According to PBEsol, Cu5Co6Ga (Cmmm) has a longitudinal speed of sound in a polycrystal of 5.500 km/s, a transverse speed of sound in a polycrystal of 2.671 km/s and an elastic Debye temperature of 401.1 K.

According to AM05, trigonal ZrMoSi2C4 (P3m1, No. 156) (P3m1 order with 10% unlike pairs) (remark: doubtful: the average over energy may be far from the value at the Fermi level itself, and can even change the other way) has a density of states within about 0.4 eV of the Fermi level of 0.284 states/eV per atom.

According to r2SCAN, orthorhombic AgCd2GaO4 (Aem2, No. 39) has a formation energy of -1.2 eV per atom.

According to PET-MAD-S 1.6 (machine-learned potential), rhombohedral Hf5Ga2N3 (R-3m, No. 166) has a shear modulus (Hill average) of 112.0 GPa, a Young's modulus (Hill average) of 275.0 GPa, an elastic constant C11 of 305.2 GPa, an elastic constant C12 of 91.08 GPa, an elastic constant C13 of 107.1 GPa and an elastic constant C33 of 291.6 GPa.

According to HSE06, monoclinic Cs3PSeS2 (Cm, No. 8) (Cm order with 67% unlike pairs) has a volume of 37 Å³ per atom.

At the rev-vdW-DF2 level, layered perovskite Sr2MoO4 (I4/mmm) shows a density of states within about 0.2 eV of the Fermi level of 0.371 states/eV per atom.

According to r2SCAN, tetragonal CoPt2Pd (P4/mmm, No. 123) (spins parallel) has a net magnetic moment of 0.8 μB per atom.

At the r2SCAN level, hexagonal LaRhP (P6_3/mmc, No. 194) shows a formation energy of -1.4 eV per atom.

Experimentally, C3H9In (P42/n) at ambient pressure has a = 13.045, c = 6.278 Å (100 K, diffraction). At the rVV10 level, tetragonal C3H9In (P4_2/n, No. 86) (at 4.5 GPa) shows a lattice constant a of 12.01 Å, a lattice constant c of 5.786 Å, a density of 2.545 g/cm³, a mean distance to the nearest neighbour of 1.175 Å, a shortest distance from H to its first shell of neighbours of 1.088 Å and a longest distance from H to its first shell of neighbours of 1.096 Å.

At the r2SCAN+D3(BJ) level, monoclinic C4H4I2HgN2 (C2/c, No. 15) (remark: doubtful) shows a hole mass (harmonic mean over directions) of 0.878 m_e.

At the HSE06+D3 level, C5H4N2O3Se2 (P-1) (at 1.5 GPa) shows a calculated band gap of 2.9 eV.

At the HSE06 level, rhombohedral CrRuIrGa (R3m, No. 160) (+2% uniaxial strain along [1-100]) (remark: doubtful: the result may have an error that comes from the set-up or the analysis) shows a largest spin moment on one atom of 2.679 μB.

At the LDA level, tetragonal MnFe4Al3 (P4/mmm, No. 123) (remark: doubtful; without LO-TO splitting) shows a highest zone-center phonon frequency of 379 cm⁻¹.

According to PET-OMat-S (machine-learned potential), rhombohedral Hf3TaC2N2 (R-3m, No. 166) has an elastic constant C44 of 182.9 GPa, a Poisson's ratio (Hill average) of 0.245, a longitudinal speed of sound in a polycrystal of 5.924 km/s, a transverse speed of sound in a polycrystal of 3.441 km/s and an elastic Debye temperature of 499.8 K.

At the r2SCAN level, tetragonal perovskite SrRuO3 (I4/mcm, No. 140) (at 1.5 GPa) shows a change in volume of -0.790 %.

According to EAM (force field), TiAu6Ag (C2/m) has a bulk modulus of 148 GPa.

At the r2SCAN level, orthorhombic ordered Si1.5Ge0.5C (Cmc2_1, No. 36) (+1% uniaxial strain along [100], other dimensions held) shows a hole mass (harmonic mean over directions) of 0.688 m_e, an energy relative to the unstrained cell of 1.392 meV/atom and a uniaxial stress, positive in tension of 3.444 GPa.

Experimentally, NbPt (phase not stated) has a band gap of 0 eV (a metal, no gap). According to OFR2, B19 NbPt has a calculated band gap of 0.0 eV.

According to MEAM (force field), B20 PtAl (-1.6% uniaxial strain along [001]) has an energy relative to the unstrained cell of 3.414 meV/atom and a uniaxial stress, positive in tension of -4.825 GPa.

According to PBEsol, PrScSb (I4/mmm) has a net magnetic moment of 1.3 μB per atom.

At the r2SCAN level, Y2WMoSi2C (Cm) (+1% uniaxial strain along [001]) shows a longest distance from C to its first shell of neighbours of 2.015 Å and a mean transverse strain of -0.297 %.

According to SCAN, tetragonal K2CdGeTe4 (I-42m, No. 121) has a hole mass (harmonic mean over directions) of 0.677 m_e.

At the optB88-vdW level, monoclinic Ge2Sn7C3 (Cm, No. 8) shows a density of states within about 0.4 eV of the Fermi level of 0.309 states/eV per atom.

In experiments on unstrained Ar (Fm-3m), the band gap is 14.2 eV (exciton series limit in absorption and reflection). At the HSE06+D3 level, fcc Ar (+1.6% biaxial strain in the (111) plane) shows a calculated smallest direct gap of 10.16 eV, an energy relative to the unstrained cell of -0.424 meV/atom and a mean in-plane stress, positive in tension of 0.068 GPa.

According to PBEsol, RbGeBi (P63mc) has a bulk modulus of 25 GPa.

According to DD-r2SCANH, triclinic C4H6N4O3S2 (P-1, No. 2) (at 4 GPa) has a calculated band gap of 5.5 eV.

According to PET-OMat-S (machine-learned potential), Y4InS3 (I4/mmm) has a shear modulus (Hill average) of 41.65 GPa, a Young's modulus (Hill average) of 104.8 GPa, an elastic constant C11 of 166.5 GPa, an elastic constant C12 of 23.67 GPa, an elastic constant C13 of 22.11 GPa and an elastic constant C33 of 182.6 GPa.

According to MACE-MPA-0 (machine-learned potential), Pb3S2Te (P-3m1) (P3m1 order with 33% unlike pairs) has a volume of 30 Å³ per atom.

According to LDA, trigonal ordered Hg0.25Zn0.75S (P3m1, No. 156) has a mean electron effective mass of 0.11 electron masses.

At the r2SCAN level, monoclinic ordered In0.25Al0.5Ga0.25As0.5Sb0.5 (Cm, No. 8) shows a formation energy of -0.3 eV per atom.

According to PBEsol, CsMg2Zn2As3 (Pmmm) has a volume of 24 Å³ per atom.

At the PBEsol level, rhombohedral ordered Ge0.1875Si0.8125 (R3m, No. 160) (on the lattice of Sn3Si13) shows a mean electron effective mass of 0.28 electron masses.